PBE predicts that In2ScAlN4 [Cm, monoclinic] has a bulk elastic modulus of 140 GPa.
MACE-MPA-0 (machine-learned potential) gives Sc2InGaO6 [R-3, rhombohedral] (R-3 order with 100% unlike pairs) a bulk elastic modulus of 169 GPa.
PET-MAD-S 1.6 (machine-learned potential) predicts that Mg2BeZn3Te6 [P3m1, trigonal] has a bulk elastic modulus of 43 GPa.
PET-OMat-S (machine-learned potential) predicts that Bi2FeAlO6 [R3, rhombohedral] has a bulk elastic modulus of 116 GPa.
PBE predicts that ZrSiC2 [P3m1, trigonal] has a bulk elastic modulus of 158 GPa.
PET-OMat-S (machine-learned potential) predicts that MnFePd2 [P4/mmm, tetragonal] (remark: not the ground state) has a bulk elastic modulus of 125 GPa.
LDA gives InGaAl2Sb4 [Cm, monoclinic] a bulk elastic modulus of 54 GPa.
SevenNet-l3i5 (machine-learned potential) gives Ba2RuNbO6 [Fm-3m] a bulk elastic modulus of 166 GPa.
PBE gives BiVO4 (bismuth orthovanadate) [P2/m, monoclinic] a bulk elastic modulus of 147 GPa. In experiments on BiVO4 (C2/c), the bulk modulus is 150 GPa.
PBE+D3(BJ) gives Re2SSe3 [P-3m1, trigonal] a bulk elastic modulus of 53 GPa.
PBEsol gives MnSe (manganese(II) selenide) [Fm-3m, cubic] (at 3 GPa) a bulk elastic modulus of 67 GPa.
SevenNet-l3i5 (machine-learned potential) gives ScZrVMn [Pmmm, orthorhombic] (remark: not the ground state) a bulk elastic modulus of 107 GPa.
MACE-MPA-0 (machine-learned potential) gives WTiSi2 [Pmc21, orthorhombic] (remark: doubtful: it relaxed to a cell whose proportions differ from the given one's by over 8%) a bulk elastic modulus of 178 GPa.
PET-OMAD-S (machine-learned potential) predicts that HgSe2 [Pa-3] has a bulk elastic modulus of 50 GPa.
MACE-MPA-0 (machine-learned potential) gives In2Al3AsSb4 [Imm2, orthorhombic] a bulk elastic modulus of 49 GPa.
PET-OMat-S (machine-learned potential) gives In3Ga2Sb4As [Imm2] a bulk elastic modulus of 41 GPa.
PBE gives Ti6GaPb [P-6m2, hexagonal] a bulk elastic modulus of 113 GPa.
PBE gives bct elemental tin [I4/mmm, tetragonal] a bulk elastic modulus of 47 GPa. In experiments on Sn (I4/mmm), the bulk modulus is 56.65 GPa (body-centered tetragonal, high-pressure phase, extrapolated to zero pressure, diamond anvil XRD).
MACE-MPA-0 (machine-learned potential) predicts that TaNb5N6 [C2/m, monoclinic] has a bulk elastic modulus of 398 GPa.
PBEsol gives Mg2CdZnS4 [Pm] a bulk elastic modulus of 63 GPa.
PBEsol gives InN (indium(III) nitride) a bulk elastic modulus of 136 GPa. In experiments on it, the bulk modulus is 125 GPa (wurtzite, X-ray diffraction).
LDA predicts that Sc2InGaS6 [Cm, monoclinic] has a bulk elastic modulus of 57 GPa.
r2SCAN predicts that YAlO3 (yttrium monoaluminate) [Pm-3m, cubic] (on the lattice of LaAlO3) has a bulk elastic modulus of 154 GPa. Experiment gives YAlO3 (Pnma) a bulk modulus of 192 GPa (isothermal equation of state from diffraction to 8.8 GPa).
PET-OMat-S (machine-learned potential) gives Ba2FeMoSe6 [I4/m] a bulk elastic modulus of 41 GPa.
PBE gives Mn6FeNi [Pm-3, cubic] (remark: doubtful) a bulk elastic modulus of 274 GPa.
PBEsol predicts that GaBP2 [P-4m2, tetragonal] has a bulk elastic modulus of 117 GPa.
PET-OMat-S (machine-learned potential) predicts that CdNi2O4 [I41/a] has a bulk elastic modulus of 128 GPa.
SevenNet-l3i5 (machine-learned potential) predicts that InAs [P63mc] (on the lattice of InSb) has a bulk elastic modulus of 13 GPa. Experimentally, unstrained InAs (F-43m) has a bulk modulus of 57.9 GPa (from measured elastic constants).
PET-OMat-S (machine-learned potential) predicts that CsCl-type ScAg has a bulk elastic modulus of 77 GPa.
r2SCAN gives Sr2RuFeO6 [Fm-3m, cubic] a bulk elastic modulus of 170 GPa.
PET-OMat-S (machine-learned potential) predicts that ScPb3B3 [R3m, rhombohedral] has a bulk elastic modulus of 46 GPa.
MACE-MPA-0 (machine-learned potential) gives Co2PtSi6 [P-3m1, trigonal] a bulk elastic modulus of 173 GPa.